Computed values

Calculations on YHfN$_2$ in R$\bar{3}$m, No. 166 with GGA-PBEsol yield a (ρλ)_avg over directions of 11.64 10⁻¹⁶ Ω m², a bulk resistivity × MFP, basal plane of 12.17 10⁻¹⁶ Ω m², a ρ$_{0λ}$ along c of 10.71 10⁻¹⁶ Ω m², an isotropic Poisson ratio (VRH) of 0.206, a v$_L$ (polycrystal) of 6.766 km/s and a speed of sound (shear waves, polycrystal) of 4.116 km/s.
Calculations on KIrSe$_2$ in R3m, No. 160 with BLYP yield an atomic volume of 25.1 Å³/atom.
Calculations on sulphur (S) in P3$_2$21, No. 154 (+2.4% shear, axes [1$\bar{1}$00] and [11$\bar{2}$0]) with r²SCAN+D3(BJ) (remark: without LO-TO splitting) yield a highest phonon wavenumber at q = 0 (without LO–TO splitting) of 507 cm^-1. Measurements on unstrained S (orthorhombic (rhombic), Fddd) find a highest zone-centre phonon of 477 cm⁻¹ (100 K, Raman-active Ag internal mode, Raman scattering).
Calculations on silver(I) telluride (Ag$_2$Te) in P2$_1$2$_1$2$_1$, No. 19 with GGA-PBEsol yield an atomic volume of 22.0 Å³/atom. Experiment gives Ag2Te (P21/c) a volume of 22.56 Å³/atom (297 K, diffraction).